{"formula": "CaBe2Ge2-type LaNi2As2", "lab value": "LaNi2As2 (ThCr2Si2-type tetragonal, I4/mmm): Debye temperature 256 K (ceramic, calorimetric, specific heat)", "xc": "DFT-r2SCAN", "remark": "metallic, and in good metals electrons carry most of the heat", "κe (Wiedemann–Franz, 300 K) [W/(m K)]": 15, "Pugh ratio (K/G)": 2.13, "longitudinal speed of sound [km s⁻¹]": 5.04, "sound velocity vT (shear mode) [km s⁻¹]": 2.71, "average sound speed v_avg [km s⁻¹]": 3.02, "Debye temperature θD [K]": 350, "theoretical minimum κL [W/(m K)]": 0.88}